Co2B (space group P63/mmc); LDA; density of states N(E) averaged over approximately EF ± 0.2 eV 1.042 states/eV per atom; spin polarization around the Fermi energy -31.05 %; maximum local spin moment 0.527 μB; vs lab value: Co2B (I4/mcm): ordered moment = 0.764 μB (for Co, saturation magnetization)
Cr1 S4 Se2 V2 (space group P3m1, no. 156), +2.25% (0001) biaxial strain; vdW-DF-C09; density of states N(E) averaged over approximately EF ± 0.2 eV 0.452 states/eV per atom; spin polarization around the Fermi energy -48.39 %; maximum local spin moment 0.726 μB
Cd2 Hg2 S3 Te1 (space group Pmmm, no. 47); HSE; density of states N(E) averaged over approximately EF ± 0.2 eV 0.098 states/eV per atom
UNiP2 (space group P4/nmm), +1.5% biaxial strain in the (001) plane; PBEsol+SOC; density of states N(E) averaged over approximately EF ± 0.2 eV 1.322 states/eV per atom; maximum local spin moment 0.797 μB; largest absolute orbital contribution to an atom's magnetic moment 1.103 μB
Cd3 Mg1 Se4 (space group C2/m, no. 12), +3% [100] uniaxial strain, lateral dimensions fixed; GGA-PBEsol; density of states N(E) averaged over approximately EF ± 0.2 eV 0.152 states/eV per atom; E_strained − E_unstrained 6.105 meV atom⁻¹; σ (uniaxial, tension positive) 3.150 GPa
Ce2GeCl2 (space group P-3m1), at 6 GPa; PBEsol+SOC; density of states N(E) averaged over approximately EF ± 0.2 eV 2.885 states/eV per atom; maximum local spin moment 0.720 μB; largest absolute orbital contribution to an atom's magnetic moment 0.690 μB
Al1 Ga6 Mg1 (space group P4/mmm, no. 123), pressurized to 5 GPa; HSEsol (remark: doubtful: the k-mesh, or the interpolation on it, may be too coarse); density of states N(E) averaged over approximately EF ± 0.2 eV 0.293 states/eV per atom
As1 Te1 U1 (space group P4/nmm, no. 129), +1.5% (001) biaxial strain; HSE; density of states N(E) averaged over approximately EF ± 0.2 eV 0.342 states/eV per atom; spin polarization around the Fermi energy 42.49 %; maximum local spin moment 2.070 μB; E_strained − E_unstrained 9.955 meV atom⁻¹; average in-plane stress (σxx + σyy)/2 (tensile > 0) 2.015 GPa; vs lab value: unstrained As1 Te1 U1 (UGeTe type, I4/mmm): ordered moment = 1.6 μB (for U)